C12H26N6O8 (P-1): calculated and measured properties

Volume: calculated: r2SCAN+rVV10 7.81 Å³/atom | expt.: 8.24 Å³/atom (100 K, diffraction)